At the GGA-PBEsol level, tetragonal BaO2 (I4/mmm) (+1.6% biaxial strain in the (100) plane) shows a volume of 16.3 Å³/atom. When unstrained BaO2 (I4/mmm) is measured, the volume is 16.33 Å³/atom (diffraction).
At the DFT-LDA level, FeSi-type RhSn shows a volume of 16.5 Å³/atom. In experiments on it, the volume is 16.90 Å³/atom (diffraction).
According to GGA-PBE, InBr (No. 221) has a formation energy of -0.71 eV/atom. Experiment gives InBr (Cmcm) a formation enthalpy of -41.9 kcal/mol (298 K).
According to GGA-PBEsol, Li5SbO5 (No. 12) (remark: without LO-TO splitting) has a highest zone-center phonon of 687 cm-1.